Simulation summary

formula & system & theory & result & lab value \\
\hline
orthorhombic AgF$_2$ & - & PBE+D3(BJ) & formation energy -1.09 eV atom⁻¹ & formation enthalpy = -360.1 kJ/mol (at 298 K, from a thermochemical table) \\
alpha-Si$_3$N$_4$ & -3% strain applied along the [1$\bar{1}$00] axis & HSE06@PBE & calculated band gap 6.24 eV & unstrained Si3N4 (P31c): optical gap = 5.6 eV (powder, diffuse reflectance edge) \\